Calculated properties

HfZr3Se8 [P-3m1, no. 164], nanosheet, 3L | PBE0@PBE | calculated energy gap 1.74 eV
MoPb2 [P6222, no. 180], (0001) surface plane, 7.6 Å slab | PW91 | calculated energy gap 0.00 eV
Si3GeN4O2 [P1, no. 1] | HSE06@PBE | calculated energy gap 5.63 eV
HfZrSi2O8 [I-4m2, no. 119] | HSE | calculated energy gap 6.77 eV
Al5P4As [R3m, no. 160], (11-20) surface plane, 5.9 Å slab | GGA-PBE | calculated energy gap 0.39 eV
2H-WTe2 [P63/mmc, no. 194] | HSE | calculated energy gap 1.23 eV [experiment: WTe2 (1T', 6-layer polytype): band gap 0.06 eV (quantum spin Hall monolayer on bilayer graphene/6H-SiC, scanning tunneling spectroscopy)]
Pb2ZrTiO6 [Amm2, no. 38] | HSE | calculated energy gap 3.52 eV
rhombohedral BaTiO3 [R3m] | HSE | calculated energy gap 4.04 eV [experiment: BaTiO3 (P4mm): band gap 3.3 eV (n-type)]
HfZrSe2Te2, sheet | HSE (remark: doubtful: the step to a band edge, which was taken from another method's bands, may not hold here) | calculated energy gap 0.00 eV
SrCa3Al6O13 [R3m, no. 160] | GGA-PBEsol | calculated energy gap 3.71 eV
Zn2PI [P3m1, no. 156] | revPBE+D3 | calculated energy gap 0.87 eV
hessite (Ag2Te), (001) surface plane, 11.6 Å slab | GGA-PBE | calculated energy gap 0.00 eV [experiment: bulk Ag2Te (P21/c): band gap 0.06 eV]
BaSrHgAs2 [P3m1, no. 156], (11-20) surface plane, 6.9 Å slab | GGA-PBE | calculated energy gap 0.99 eV
ScInN2 [R-3m] | GGA-PBE | calculated energy gap 1.05 eV
W3Ge2Si4 [C2/m, no. 12], (001) surface plane, 4.5 Å slab | GGA-PBE | calculated energy gap 0.00 eV
Ti2GeSi3 [C2, no. 5], (100) surface plane, 8.5 Å slab | GGA-PBEsol | calculated energy gap 0.00 eV
InGaAl2Se5S [Pm] | HSE | calculated energy gap 1.69 eV
Ga-I, (001) surface plane, 11.2 Å slab | rSCAN | calculated energy gap 0.00 eV [experiment: bulk Ga (Cmce): band gap 0 eV (a metal, no gap)]
Ni3In2Sb2 [C2/m, no. 12] | GGA-PBEsol | calculated energy gap 0.00 eV
BiSbSe3 [Pnma, no. 62], (100) surface plane, 11.6 Å slab | r²SCAN | calculated energy gap 1.20 eV
BiSbSeTe2 [R3m, no. 160], nanosheet, 1 layer thick | HSE06@PBE | calculated energy gap 1.42 eV
FeNiB [Fmmm] | DFT-LDA | calculated energy gap 0.00 eV
HfZrO4 [P21, no. 4], (100) surface plane, 10.2 Å slab | GGA-PBEsol | calculated energy gap 3.48 eV
TiCoBi [F-43m, no. 216] | GGA-PBEsol | calculated energy gap 0.93 eV
ZnCdP2O6 [R3, no. 146] | PBE+D3 | calculated energy gap 1.39 eV
WO2, (110) slab, ca. 10 Å thick, outermost oxygen exchanged for selenium | GGA-PBE | calculated energy gap 0.00 eV
RbLi2H3 [P-3m1, no. 164], (11-20) surface plane, 8.3 Å slab | HSE (remark: doubtful: the cells may differ in a second way, such as a distortion that only some of them made, so their differences needn't come from the stated change) | calculated energy gap 3.17 eV
VCr2AlO6 [R3, no. 146] | PBE+U (remark: not the ground state) | calculated energy gap 2.05 eV
YAl3P2N2 [Cm, no. 8] | HSE | calculated energy gap 1.48 eV
AgSi4 [Fmmm, no. 69], (100) surface plane, 9.8 Å slab | vdW-DF-cx | calculated energy gap 0.00 eV
LaLuO3 [P3m1, no. 156], (11-20) surface plane, 5.6 Å slab | PBE0@PBE | calculated energy gap 4.87 eV [experiment: LaLuO3 (Pnma): optical gap 5.6 eV (at an unstated temperature, on a single crystal)]
SrCdF4 [R-3m, no. 166], (11-20) surface plane, 4.0 Å slab | DFT-LDA | calculated energy gap 4.54 eV